With TM, we obtain for Ti4Ru2CoCu (space group Amm2) (remark: doubtful: it includes the strain energy of another functional's geometry) a formation energy of -0.5 eV per atom.
With r2SCAN, we obtain for GaAl$_{2}$Sb$_{3}$ (space group P3m1) a theoretical band-gap energy of 0.7 eV.
Calculations on TaMnNi2 (space group I4/mmm) (on the lattice of TaMnPt2) with PBEsol yield a μ$_{orb}$ of the most magnetic element of 0.000 Bohr magnetons.
Calculations on Sc$_{2}$TaCo (space group Imm2) with r2SCAN+rVV10 yield a formation energy of 0.0 eV per atom.
With OFR2, we obtain for Co2Sn3 (space group P-3m1) a theoretical band-gap energy of 0.0 eV.
Calculations on C$_{7}$H$_{6}$N$_{2}$S$_{8}$ (space group C2) with LDA (remark: doubtful: it includes the strain energy of another functional's geometry) yield a formation energy of 0.1 eV per atom.
Calculations on rock-salt USb with LDA yield a total magnetic moment per atom of 1.2 μB/atom.
In experiments on HfGeO4 (I41/a), the volume is 10.34 Å³/atom (diffraction). With PBEsol, we obtain for HfGeO4 (space group P-4m2) a V/N of 10 A^3/atom.
Calculations on Sc$_{6}$IrTeSe (space group P$\bar{6}$2c) with PET-MAD-S 1.6 (machine-learned potential) yield a formation energy of -1.0 eV per atom.
Experimentally, NiO (Fm-3m) has an ordered moment of 1.8 μB (for Ni, neutron diffraction). Calculations on NiO (space group I4/mmm) (120° spin spiral) with rev-vdW-DF2 yield a largest single-site spin moment (m$_{max}$) of 1.330 Bohr magnetons and a total energy relative to the ferromagnetically initialised calculation of -185.1 meV per Ni atom.
With HSE06, we obtain for Y$_{4}$SiPTeSe (space group Imma) (ordered C2/m structure with 100% unlike-atom pairs) a theoretical band-gap energy of 0.0 eV.
Calculations on B$_{5}$P$_{2}$AsSb$_{2}$ (space group R3m) with r2SCAN yield a V/N of 15 A^3/atom.